Formula & Symmetry & System & experiment & Method & Result \\
\hline
UPS & No. 129 & (1 0 0) slab, 14.8 Å thick film & bulk UPS (P4/nmm): band gap 0 eV (metallic, no gap) & r²SCAN & calculated electronic band gap 0.0 eV \\
Mg$_{4}$Pt$_{2}$GaGe & - & film, in (11$\bar{2}$0) orientation,, approximately 11 Å thick, indexed in the ordered unit cell, with Cd on the outermost Mg sites & - & r²SCAN & work function 4.4 eV \\
CsYSnCl$_{6}$ & No. 149 & (11$\bar{2}$0) slab, 3.6 Å thick film & - & r²SCAN & ionization potential (IP) 6.6 eV \\
Ba$_{5}$Bi$_{2}$OSe & No. 123 & bromine atom occupying a selenium lattice site, 1 in every 4 substituted & - & HSE06 & calculated largest spacing between adjacent energy levels near the Fermi level 0.955 eV; calculated gap between the highest occupied and lowest unoccupied levels 0.000 eV \\
Zr$_{5}$Te$_{4}$ & No. 87 & (1 0 1) slab, 14.3 Å thick film & - & r²SCAN+SOC & work function 3.4 eV \\
AgSb3 & R-3m & (10-10) surface, 12.1 Å film & - & PET-OMAD-S (machine-learned potential) & E$_{surf}$ 0.5 J m-2 \\
Ag$_{14}$GaGe & No. 38 & neutral silver vacancy (site 7 of 7), 32-atom host supercell & - & PBEsol & density of electronic states g(E) within roughly 0.4 eV on either side of the Fermi level 0.298 states/eV per atom \\
Y$_{7}$Rh$_{3}$ & No. 186 & neutral oxygen interstitial, 40-site supercell, μ_Y at the Y-rich limit & - & r²SCAN+D3(BJ)-ATM & E$_{form}$ -5.7 eV \\